Simulation summary

Formula, Space group, Case, lab value, Method, Volume per atom [A^3/atom]
GeBi2Te4, I-4m2, -, GeBi2Te4 (R-3m): volume 29.61 Å³/atom (diffraction), PBE, 34.1
monoclinic CoPdGeSi, Pm, -, -, PBE, 14.2
PtNiSi2, Pmn21, -0.75% uniaxial strain along [010], -, PBEsol, 13.4
orthorhombic TiNbGe4, F222, at 5 GPa, -, r2SCAN, 15.4
rhombohedral ZrTaC2, R-3m, -, -, PBE, 12.0
trigonal ZrWSe3Te, P3m1, -, -, LDA, 22.1
Chevrel-phase Mo6PbS8, -, +1.5% biaxial strain in the (0001) plane, unstrained Mo6PbS8 (R-3): volume 18.63 Å³/atom (diffraction), GFN1-xTB (tight binding), 20.3
monoclinic H4MnO2BrCl, Cm, +1.5% uniaxial strain along [010], -, PBE, 15.3